DFT results

## cubic Sc4Al3Ru (Im-3m)
PET-OMat-S (machine-learned potential) results
G_Hill: 58.13 GPa
E_VRH: 144.4 GPa
maximum zone-centre phonon frequency ω_max of the modelled cell: 377.6 cm⁻¹
ΔH_mix relative to ScRu (Pm-3m) and ScAl (Pm-3m): -43.38 meV/atom
ν (Hill average): 0.242
longitudinal sound velocity vl (polycrystalline): 6.475 km/s

## orthorhombic In5AlAs4P2 (Pmm2)
PET-OMat-S (machine-learned potential) results
G_Hill: 29.18 GPa
E_VRH: 74.17 GPa
maximum zone-centre phonon frequency ω_max of the modelled cell: 350.2 cm⁻¹
ΔH_mix relative to In5AlP6 (Pmm2) and In5AlAs6 (Pmm2): 5.717 meV/atom
ν (Hill average): 0.271
estimated Vickers hardness (empirical correlation): 4.406 GPa

## YSc4AlN6 (C2/m)
PET-MAD-S 1.6 (machine-learned potential) results
G_Hill: 143.7 GPa
E_VRH: 344.0 GPa
maximum zone-centre phonon frequency ω_max of the modelled cell: 704.5 cm⁻¹
ΔH_mix relative to YSc5N6 (C2/m) and YAl5N6 (C2/m): 52.61 meV/atom
ν (Hill average): 0.197
longitudinal sound velocity vl (polycrystalline): 9.099 km/s

## Ti4FeCo3 (Im-3m)
EAM (force field) results
G_Hill: 37.69 GPa
E_VRH: 103.3 GPa
maximum zone-centre phonon frequency ω_max of the modelled cell: 313.0 cm⁻¹
ΔH_mix relative to TiFe (Pm-3m) and TiCo (Pm-3m): -7.573 meV/atom
ν (Hill average): 0.370
longitudinal sound velocity vl (polycrystalline): 5.423 km/s

## orthorhombic ZrPtSi2 (Pmn2_1)
MACE-MPA-0 (machine-learned potential) results
G_Hill: 44.47 GPa
E_VRH: 121.4 GPa

## Cu2O (Pn-3m)
PBE+U results
G_Hill: 2.81 GPa
E_VRH: 8.34 GPa
second-order elastic constant C11: 103.4 GPa
second-order elastic constant C12: 98.00 GPa
second-order elastic constant C44: 2.89 GPa
ν (Hill average): 0.486
lab value: shear modulus = 10.35 GPa (cuprite), Young's modulus = 30.12 GPa (cuprite), C11 = 121 GPa (cuprite, simple cubic, quoted earlier experiment), C12 = 105 GPa, C44 = 12.14 GPa (293 K, ultrasonic pulse echo), Poisson's ratio = 0.453 (Cu2O type, 293 K, Hill average from single-crystal elastic constants, ultrasonic pulse)

## Cd4SeS3 (P-43m)
DFT (LDA) results
G_Hill: 17.80 GPa
E_VRH: 48.73 GPa
ΔH_mix relative to CdS (F-43m) and CdSe (F-43m): 3.886 meV/atom

## monoclinic Bi2Sb2S3Te3 (Cm)
PET-OMAD-S+D3(BJ) (machine-learned potential) results
G_Hill: 19.33 GPa
E_VRH: 49.89 GPa